Calculated properties

According to DFT-r2SCAN, orthorhombic Ca<sub>3</sub>Pt in Pnma, No. 62 has a heat of formation of -0.64 eV/atom. According to DFT-r2SCAN, tetragonal CuCl in P4<sub>2</sub>/ncm, No. 138 has a heat of formation of -0.55 eV/atom. In the lab, CuCl (F-43m) shows a formation enthalpy of -137 kJ/mol (298 K). At the DFT-HSE06 level, tetragonal Cs<sub>3</sub>PdH<sub>3</sub> in P4/mmm, No. 123 shows a calculated E<sub>gap</sub> of 1.90 eV. At the DFT-r2SCAN level, Li3(N3)Br2 in C2/m shows a static ε<sub>r</sub> of 13.8. According to r2SCAN+rVV10, orthorhombic TlLaBrCl<sub>3</sub> in Pmc2<sub>1</sub>, No. 26 has a min. optical phonon freq. of 29 cm^-1 and a highest phonon frequency of 256 cm^-1. At the r2SCAN+rVV10, for the best-conducting or the mean polarisation level, cubic Li<sub>2</sub>HgBi in Fm-3m, No. 225 (remark: above a zero of ε1 at 1.29 eV that is too damped to count) shows a lowest plasmon energy for the electric field along the most conductive direction or averaged over directions of 10.81 eV. According to r2SCAN+rVV10, rhombohedral NaTaO<sub>3</sub> in R3c, No. 161 has a volume per atom of 11.7 A^3/atom. Experimentally, NaTaO3 (Pnma) has a volume of 12.54 Å³/atom (diffraction). At the PBEsol with the coupling to phonons level, tetragonal Sr<sub>7</sub>Mg in P4/mmm, No. 123 shows a linear specific heat coefficient of 31.17 mJ/(mol K²).